DFT results

Within PET-MAD-S 1.6 (machine-learned potential), MgHf2C (R3m) (remark: without LO-TO splitting) is found to have a top optical phonon of 573 cm-1. InHI (Immm) was studied in WC, where its volume equals 28.5 Å³/atom. Within rVV10, NbSnS2Se2 (P-1) is found to have a density of states within about 0.4 eV of the Fermi level of 0.397 states/eV per atom and a highest zone-centre vibration of the computed cell of 286.6 cm⁻¹. Within DFT-PBEsol, BaY (P-6m2) is found to have a volume of 39.0 Å³/atom. Within DFT-PBEsol, InGa2Al3P6 (#156) is found to have a transverse speed of sound in a polycrystal of 3.572 km/s and an elastic Debye temperature of 428.4 K. BaMgAg2Te2F2 (#99) was studied in r2SCAN-L, where its volume equals 22.0 Å³/atom. Within DFT-PBEsol, InAl2P2Sb (#8) (remark: doubtful) is found to have a mean electronic relative permittivity of 10.76, a mean lattice thermal conductivity at 300 K of 18.13 W/(m K), a mean lattice thermal conductivity at 300 K with a single isotope of each element of 18.25 W/(m K) and a long-wavelength refractive index (mean over directions) of 3.280. Within DFT-r2SCAN, LiZn2AlS4 (#121) is found to have a lowest optical phonon at the zone centre (negative if imaginary) of 101.3 cm⁻¹, a mean electronic relative permittivity of 4.717, a long-wavelength refractive index (mean over directions) of 2.172 and a birefringence (extraordinary less ordinary index) of 0.002. Within PET-OMAD-S (machine-learned potential), Sn3Ge4C (#156) (uniaxial ε_[0001] = +2%, ε_⊥ = 0) is found to have an energy relative to the unstrained cell of 3.748 meV/atom and a uniaxial stress, positive in tension of 2.460 GPa. Within PET-OMAD-S (machine-learned potential), Ta3NbRh4In2 (#38) (biaxial ε_∥ = -0.8%, (010) plane) (remark: without LO-TO splitting) is found to have a top optical phonon of 228 cm-1. Hg2Cd3S4Se (R3m) was studied in PET-OMat-S (machine-learned potential), where its elastic constant C44 equals 14.67 GPa, its Poisson's ratio (Hill average) equals 0.350, its longitudinal speed of sound in a polycrystal equals 3.531 km/s, its transverse speed of sound in a polycrystal equals 1.697 km/s and its elastic Debye temperature equals 188.9 K. Within DFT-r2SCAN, Sc4Ga3N7 (#160) (remark: without LO-TO splitting) is found to have a top optical phonon of 694 cm-1. Rb2SeBr4 (#139) (biaxial ε_∥ = -1%, (110) plane) was studied in rSCAN, where its volume equals 37.9 Å³/atom. Within DFT (LDA), Ag2GeMoN4 (I-4) is found to have a hole mass (harmonic mean over directions) of 1.171 m_e. KNO3 (R3m) (+0.5% biaxial strain in the (10-10) plane) was studied in CHGNet 0.3.0 (machine-learned potential), where its volume equals 16.7 Å³/atom. In the lab, unstrained KNO3 (R3m) shows a volume of 15.92 Å³/atom (diffraction). Within PET-MAD-S 1.6 (machine-learned potential), VNbSiGe (#25) is found to have a volume of 15.1 Å³/atom. RhCuAl2 (#186) was studied in DFT-HSE06, where its lowest optical phonon at the zone centre (negative if imaginary) equals 77.33 cm⁻¹. Within DFT-PBEsol, Nb2InC (niobium indium carbide) (#160) is found to have a phonon-limited resistivity at 300 K of 18.1 μΩ cm. Within vdW-DF-C09, TiVS4 (#10) (lattice parameters set to HfVS4 values) is found to have a density of states within about 0.2 eV of the Fermi level of 0.559 states/eV per atom, a spin polarisation near the Fermi level of 77.40 % and a largest spin moment on one atom of 1.053 μB. HfV3C2N2 (#47) was studied in DFT-PBEsol, where its density of states within about 0.2 eV of the Fermi level equals 0.587 states/eV per atom, its shear modulus (Hill average) equals 180.1 GPa, its Young's modulus (Hill average) equals 445.9 GPa, its Poisson's ratio (Hill average) equals 0.238, its longitudinal speed of sound in a polycrystal equals 7.924 km/s and its transverse speed of sound in a polycrystal equals 4.646 km/s. CaO (quicklime) (at a pressure of 12 GPa) was studied in r2SCAN+D4, where its static permittivity equals 11.4. Experimentally, CaO (Fm-3m) at ambient pressure has a static permittivity of 12.01 (273 K, at 1 kHz and 10 kHz, capacitance). Within DFT-r2SCAN, Pb3GeO6 (#148) (lattice parameters set to Pb3SnO6 values) is found to have a theoretical band gap of 0.44 eV. Within DFT-HSE06, La2O2Se (lanthanum oxyselenide) (#164) (at a pressure of 0.5 GPa) is found to have a theoretical band gap of 3.39 eV. Within TPSS, TiNbF6 (Fm-3m) (remark: doubtful: it includes the strain energy of another functional's geometry) is found to have an energy of formation of -2.96 eV/atom.